With HISS, we obtain for the (100) surface of Al6P5Sb (space group C2) (17.7 Å film) an electron affinity of 4.28 eV.

With optB88-vdW, we obtain for the (010) surface of Al2AsSb (space group Pmc21) (7.2 Å film) an electron affinity of 3.92 eV.

Calculations on the Ti2Fe3Sb2(11-20) surface (space group R3m) (6.3 Å thick layer) with HSE06 yield an electron affinity of 3.89 eV.

Calculations on an atomically thin sheet of SnSSe (space group P63mc) (2L) with LAK (remark: doubtful) yield an electron affinity of 5.57 eV.

Calculations on an atomically thin sheet of HgBr2 (space group P-3m1) (2L) with mBEEF yield an electron affinity of 5.17 eV.

Calculations on the (11-20) surface of Ba2AuN (space group R-3m) (18.0 Å film) with WC yield an electron affinity of 1.63 eV.

Calculations on the (110) surface of MgZnTe2 (space group I-42d) (20.0 Å film) with r²SCAN yield an electron affinity of 3.19 eV.

With HSE06, we obtain for the KGdS2(11-20) surface (space group R-3m) (6.1 Å thick layer) an electron affinity of 2.20 eV.

Calculations on the KNaMoO2F4(100) surface (space group P4/nmm) (12.0 Å thick layer) with HSE06 (remark: doubtful: the cells may differ in a second way, such as a distortion that only some of them made, so their differences needn't come from the stated change) yield an electron affinity of 3.55 eV.

With r2SCAN+rVV10, we obtain for the CdZrF6(001) surface (space group Fm-3m) (12.7 Å thick layer) an electron affinity of 3.75 eV.

With r2SCAN+D3(BJ), we obtain for a sheet of MgAu2F8 (space group C2/m) (2 layers) an electron affinity of 6.13 eV.

Calculations on the BaMgBiH(11-20) surface (space group P3m1) (7.2 Å thick layer) with PBEsol yield an electron affinity of 3.07 eV.

With r²SCAN, we obtain for the tetragonal scheelite BiVO4(101) surface (14.0 Å thick layer) an electron affinity of 3.60 eV.

With WC, we obtain for the (101) surface of NaAlH4 (space group I41/a) (9.0 Å film) an electron affinity of 0.80 eV.

Calculations on neutral v_Te (site 5 of 5) in a sheet of ordered Sb2S0.5Te2.5 (20-atom simulation cell) with BLYP (remark: doubtful) yield an electron affinity of 4.04 eV.

With HSE12, we obtain for the AgZnGaTe3(010) surface (space group Cm) (10.8 Å thick layer) an electron affinity of 3.46 eV.

With LDA, we obtain for an atomically thin sheet of SnGeSe3 (space group P21/c) (1 ML) an electron affinity of 4.06 eV.

Calculations on the Pb2SnSTe2(11-20) surface (space group P3m1) (4.4 Å thick layer) with r2SCAN+rVV10+SOC yield an electron affinity of 3.69 eV.

With r2SCAN+rVV10, we obtain for the Tl2ReCl2Br4(110) surface (space group C2/m) (23.0 Å thick layer) (remark: not the ground state) an electron affinity of 4.77 eV.

With HSE06, we obtain for the MgZn2P2(11-20) surface (space group P-3m1) (5.9 Å thick layer) an electron affinity of 4.00 eV.

With HSE06, we obtain for the LaScO3(001) surface (space group P21/m) (6.4 Å thick layer) an electron affinity of 1.50 eV.

Calculations on an atomically thin sheet of GeSe (space group R-3m) (2L) with HSE06 yield an electron affinity of 3.79 eV. As measured, GeSe (Pnma) has an electron affinity of 4.27 eV (ionisation energy less the band gap).

With PBEsol, we obtain for the ordered CdS0.5Se0.5(110) surface (space group I-42d) (8.4 Å thick layer) an electron affinity of 4.35 eV.

With PBEsol, we obtain for a thin (100)-oriented layer of InAl2P2As (around 8 Å in thickness, indices relative to the ordered structure's axes, outermost As exchanged for Sb) an electron affinity of 4.25 eV.